When the Sr2CaTeO6(010) surface (P21/c) (O-terminated, with O and SrO beneath, from the bulk band edges) is calculated with DFT-r2SCAN, the ionization potential is 6.46 eV.
We ran DFT-HSE06 on the (10-14) face of KScO2 (potassium scandium oxide) (R-3m) (O-terminated, with KSc beneath, from the bulk band edges) and found that its ionization potential is 4.92 eV.
We ran r2SCAN+rVV10 on the (101) surface of δ-GeS2 (I41/acd) (ending in S over S and Ge, from the bulk band edges) and found that its ionization potential is 6.58 eV.
When the (112) surface of Ag2Cu2O3 (I41/amd) (ending in half a plane of AgCuO2 over AgCuO, from the bulk band edges) is calculated with DFT-HSE06, the ionization potential is 6.23 eV.
We ran DFT-r2SCAN on the (100) face of Nd2HgO4 (neodymium mercury oxide) (C2/m) (O-terminated, with O and NdHg beneath, from the bulk band edges) (remark: 4f levels left out) and found that its ionization potential is 6.24 eV.
When the CdGa4As4S(11-20) surface (R3m) (CdGa4As4S-terminated, with CdGa4As4S beneath, from the bulk band edges) is calculated with DFT-HSE06, the ionization potential is 5.35 eV.
We ran DFT-HSE06 on the (0001) face of tusionite (MnSn(BO3)2) (terminated by half a layer of Mn, with BO3 beneath, from the bulk band edges) and found that its ionization potential is 5.61 eV.
When the (10-10) face of MnSnVF6 (manganese tin vanadium fluoride) (P-31c) (terminated by half a layer of Sn2F4, with MnV beneath, from the bulk band edges) is calculated with r2SCAN+U, the ionization potential is 3.94 eV.
When the (01-12) face of Ba6Y2W3O18 (barium yttrium tungsten oxide) (R-3m) (Y-terminated, with BaO beneath, from the bulk band edges) is calculated with DFT-HSE06, the ionization potential is 3.96 eV.
We ran DFT-HSE06 on the (010) surface of NaAuO2 (Cmcm) (ending in Na over 2 O, from the bulk band edges) and found that its ionization potential is 4.29 eV.
We ran DFT-r2SCAN on the (10-2) face of CuV3O8 (copper vanadium oxide) (P-1) (O-terminated, with O beneath, from the bulk band edges) and found that its ionization potential is 6.82 eV.
We ran r2SCAN+rVV10 on the Tl2Au2P2Se6(110) surface (C2/m) (Se-terminated, with Tl beneath, from the bulk band edges) and found that its ionization potential is 5.31 eV.
When the orthorhombic lanthanum gallium oxide(001) surface (terminated by 2 O, with O beneath, from the bulk band edges) is calculated with DFT-r2SCAN, the ionization potential is 6.52 eV.
We ran DFT-r2SCAN on the (211) surface of MgAs2 (I4122) (ending in half a plane of As over MgAs, from the bulk band edges) and found that its ionization potential is 5.05 eV.
We ran r2SCAN+U on the (310) face of Ca2Ni3O8 (calcium nickel oxide) (C2/m) (O-terminated, with O and Ni beneath, from the bulk band edges) and found that its ionization potential is 5.60 eV.
When the (100) face of YBiO3 (yttrium bismuth oxide) (Pnma) (terminated by 2 O, with O beneath, from the bulk band edges) is calculated with DFT-HSE06, the ionization potential is 6.29 eV.
We ran r2SCAN+rVV10 on the tellurium(IV) oxide(110) surface (Pmc21) (O-terminated, with TeO beneath, from the bulk band edges) and found that its ionization potential is 7.23 eV.
When the Ga4GeSb2Te(001) surface (I-42m) (terminated by half a layer of Ga, with 2 Sb beneath, from the bulk band edges) is calculated with r2SCAN+rVV10, the ionization potential is 4.50 eV.
We ran r2SCAN+rVV10 on the C16H12MnN2O4(010) surface (P-1) (terminated by half a layer of H, with half a layer of H and C beneath, from the bulk band edges) and found that its ionization potential is 4.00 eV.
We ran DFT-r2SCAN on the (0001) face of Tm6ReO12 (thulium rhenium oxide) (R-3) (terminated by 3 O, with 3 O and 3 Tm beneath, from the bulk band edges) (remark: 4f levels left out) and found that its ionization potential is 4.30 eV.
When the C24H22Na2O12P4(001) surface (P-1) (Na-terminated, with O beneath, from the bulk band edges) is calculated with DFT-HSE06, the ionization potential is 5.49 eV.
When the AgCuCdSiS4(001) surface (I-4) (terminated by Cu (out of AgCu), with 2 S beneath, from the bulk band edges) is calculated with DFT-HSE06, the ionization potential is 5.82 eV.
We ran r2SCAN+U on the (201) face of BaGdFe2O5 (barium gadolinium iron oxide) (Pmma) (terminated by half a layer of Ba, with 2 O beneath, from the bulk band edges) and found that its ionization potential is 2.97 eV.
We ran DFT-HSE06 on the (110) face of Cs3MnF7 (cesium manganese fluoride) (P4/mbm) (terminated by half a layer of Cs2F2, with Cs beneath, from the bulk band edges) and found that its ionization potential is 6.95 eV.
When the (11-1) surface of Sr2NbMoO6 (C2/m) (ending in Sr2O2 over O, from the bulk band edges) is calculated with r2SCAN+U, the ionization potential is 2.45 eV.
We ran DFT-HSE06 on the dialuminium titanium pentaoxide(110) surface (Cmc21) (terminated by 2 O, with O beneath, from the bulk band edges) and found that its ionization potential is 8.05 eV.
In the lab, SrTiO3 (cubic perovskite, Pm-3m) shows an ionisation energy of 7.5 eV ((001) face, photoelectron spectroscopy). We ran DFT-HSE06 on the (210) surface of cubic SrTiO3 (Pm-3m) (ending in half a plane of SrO over TiO2, from the bulk band edges) and found that its ionization potential is 6.57 eV.
When the (110) face of Sr3Zr2O7 (strontium zirconium oxide) (I4/mmm) (terminated by half a layer of O, with Sr3Zr2O3 beneath, from the bulk band edges) is calculated with DFT-r2SCAN, the ionization potential is 5.88 eV.
We ran r2SCAN+rVV10 on the Ba2GeS4(101) surface (Pnma) (terminated by 2 S, with Ba, S and Ge beneath, from the bulk band edges) and found that its ionization potential is 5.13 eV.
When the (01-1) face of CuAuF5 (copper gold fluoride) (P-1) (F-terminated, with F and CuAuF beneath, from the bulk band edges) is calculated with DFT-r2SCAN, the ionization potential is 7.81 eV.
When the tetragonal yttrium oxide fluoride(100) surface (YOF-terminated, with YOF beneath, from the bulk band edges) is calculated with DFT-HSE06, the ionization potential is 6.24 eV.
When the KNiPO4·H2O(010) surface (Pmn21) (K-terminated, with O beneath, from the bulk band edges) is calculated with r2SCAN+U, the ionization potential is 4.73 eV.